crystal; space group; case; method; volume per atom [Å^3/atom]; measured
orthorhombic Co3Ni3Pt2; Pmmn, #59; m/n superlattice, m = 2, n = 2; EAM (force field); 11.7; -
orthorhombic CuHg2GaSe2S2; Fmm2, #42; m/n superlattice, m = 1, n = 1; DFT-PBEsol; 23.5; -
C15 NbCr2; Fd-3m, #227; -; vdW-DF3-opt1; 13.6; volume = 14.13 Å³/atom (diffraction)
orthorhombic Th2CuAgAsPO2; Pmm2, #25; m/n superlattice, m = 1, n = 1; OFR2; 16.7; -